DFT results

Ba1 Ge4 Pd6 [P$\bar{6}$m2] by DFT-r2SCAN -> Ba 5d contribution to N(E$_F$) in states per eV per Ba atom 0.51, Pd 4d contribution to N(E$_F$) in states per eV per Pd atom 0.25, Ge 4s contribution to N(E$_F$) in states per eV per Ge atom 0.046, Ge 4p contribution to N(E$_F$) in states per eV per Ge atom 0.41
Cu6 Mn1 Se8 W1 [P$\bar{4}$m2] by DFT-r2SCAN -> site-projected magnetic moment of Mn 3.48 Bohr magnetons
DyZn3 [Pnma] by DFT-r2SCAN -> V/N 17.9 Å³/atom [experiment: volume 18.53 Å³/atom (diffraction)]
Cr1 Mn1 Se4 [P2/m] by DFT-HSE06 -> calculated band gap 0.00 eV
Co1 O12 P4 [P$\bar{1}$] by r²SCAN+U -> energy above the ground-state hull 84 meV atom⁻¹, calculated density 2.72 g/cc
CdSiN2 [Pna21] by GW (G0W0 from r²SCAN) -> calculated band gap 3.02 eV
Rb2 S2 Se1 Sn2 [C2/m] by r²SCAN with spin–orbit coupling -> magnitude of the valence-band spin splitting 0.00 meV, valence-band spin-splitting coefficient α 0.00 eV Å, spin-splitting energy ΔE (CB) 0.00 meV, spin-splitting parameter α of the conduction band 0.00 eV Å
Ta6CoGa2 [P-62m] by DFT-r2SCAN -> unscreened plasma frequency 3.68 eV, Fermi-surface rms average of v$_F$ 4.00 ×10⁵ m/s, figure of merit ρ$_{0λ}$ 15.6 ×10⁻¹⁶ Ω m², minimum plasma frequency 2.04 eV, maximum plasma frequency 5.68 eV, ρλ product along the best axis 6.70 ×10⁻¹⁶ Ω m²